compound & space group & system & functional & remark & result & measured \\
\hline
K2ZrI4Br2 & I4/m & - & HSE06 hybrid DFT & - & E$_{form}$ -1.54 eV/atom & - \\
Pu$_3$Sn & P4mm & - & rMS-RPBEl & - & magnetization M 0.00 μB/atom & - \\
MoS$_5$SeTa$_2$ & Cm & - & r2SCAN-L & - & calculated band gap E$_g$ 0.00 eV & - \\
GaPd$_2$SbTi$_2$ & Ama2 & at 10 GPa & r2SCAN meta-GGA & - & cell volume per atom 17.4 Å^3/atom & - \\
C$_{28}$H$_{24}$N$_2$O$_4$S$_4$ & P$\bar{1}$ & - & PET-MAD-S 1.6+D3(BJ) (machine-learned potential) & - & cell volume per atom 10.2 Å^3/atom & volume = 10.78 Å³/atom (296 K, diffraction) \\
tetragonal strontium stannate & - & -3.6% [110] uniaxial strain & MACE-MPA-0 (machine-learned potential) & - & E$_{strain}$ 12.03 meV/atom; uniaxial stress σ (positive in tension) -8.030 GPa & - \\
Ag$_2$AlBa$_4$Zn & C2 & - & optPBE-vdW & - & density of electronic states g(E) within roughly 0.4 eV on either side of the Fermi level 0.885 states/eV per atom & - \\
GeO$_6$TaY & P$\bar{3}$1m & - & DFT (PBEsol) & - & cell volume per atom 12.2 Å^3/atom & - \\
NbW3Se5Te3 & P3m1 & - & rVV10 & - & cell volume per atom 23.6 Å^3/atom & - \\
CaOSr$_3$ & Pm$\bar{3}$m & - & vdW-DF2 & - & density of electronic states g(E) within roughly 0.2 eV on either side of the Fermi level 0.579 states/eV per atom; arithmetic mean of the Voigt and Reuss shear moduli 11.82 GPa; isotropic Young's modulus in the Voigt–Reuss–Hill (VRH) scheme 31.01 GPa; C$_{11}$ 32.56 GPa; C$_{12}$ 24.99 GPa; C$_{44}$ 24.10 GPa & - \\
CuGa$_2$V & P4/mmm & - & N12 & - & C$_{13}$ 105.2 GPa; C$_{33}$ 229.1 GPa; C$_{44}$ 82.43 GPa; polycrystalline Poisson's ratio ν (Hill average) 0.272; polycrystalline P-wave velocity 5.609 km s⁻¹; polycrystalline transverse sound velocity 3.139 km s⁻¹ & - \\
Al$_3$Ga$_2$InP$_6$ & R3 & using the InGa$_2$Al$_3$As$_6$ cell parameters & PET-MAD-S 1.6+D3(BJ) (machine-learned potential) & - & bulk modulus B$_0$ 51 GPa & - \\
ordered Ga$_{0.2}$Al$_{0.8}$N & I4/m & -4.5% strain along [100], no Poisson relaxation & mBJ & doubtful & harmonic mean of the directional hole effective masses 0.716 m0 & - \\
Al$_3$B$_2$N$_4$P & I$\bar{4}$m2 & - & RPA@r2SCAN & - & E$_{form}$ -1.04 eV/atom & - \\
NaCl-type cadmium sulfide & - & +3.6% (111) biaxial strain & HSE06 hybrid DFT & - & calculated band gap E$_g$ 1.11 eV & unstrained CdS (phase not stated): band gap = 2.42 eV (direct, bulk) \\
AsBGa$_2$P$_2$ & I$\bar{4}$m2 & - & r2SCAN meta-GGA & - & harmonic mean of the directional hole effective masses 0.216 m0; arithmetic mean of the Voigt and Reuss shear moduli 67.39 GPa; isotropic Young's modulus in the Voigt–Reuss–Hill (VRH) scheme 165.1 GPa; C$_{11}$ 195.1 GPa; C$_{12}$ 34.14 GPa & - \\
L12 Co$_3$Ti & Pm$\bar{3}$m & - & DFT-LDA & doubtful & cell volume per atom 10.6 Å^3/atom & volume = 11.80 Å³/atom (diffraction) \\
CrMoN$_4$V$_2$ & P$\bar{6}$m2 & - & SevenNet-l3i5 (machine-learned potential) & without LO-TO splitting & highest-frequency Γ mode without LO–TO splitting 809 cm^-1 & - \\
Mg2Cd5STe6 & Cm & -1% uniaxial strain along [010] & HSE06 hybrid DFT & - & calculated minimum vertical band gap 1.742 eV & - \\
Ca$_2$O$_6$PbZr & P2$_1$/c & - & WC & doubtful: it includes the strain energy of another functional's geometry & E$_{form}$ -2.65 eV/atom & - \\
Ag9Li & Pmmm & - & DFT (PBEsol) & without LO-TO splitting & highest-frequency Γ mode without LO–TO splitting 322 cm^-1 & - \\
CrSi$_6$V$_2$ & C222 & +2% (100) biaxial strain & DFT (PBEsol) & - & calculated band gap E$_g$ 0.00 eV & - \\
MgCdSSe & R3m & +0.75% uniaxial strain along [0001] & r2SCAN meta-GGA & - & E$_{strain}$ 0.310 meV/atom; uniaxial stress σ (positive in tension) 0.516 GPa & - \\
InLuS$_3$ & Cmc2$_1$ & - & PET-OMAD-S+D3(BJ) (machine-learned potential) & without LO-TO splitting & highest-frequency Γ mode without LO–TO splitting 355 cm^-1 & - \\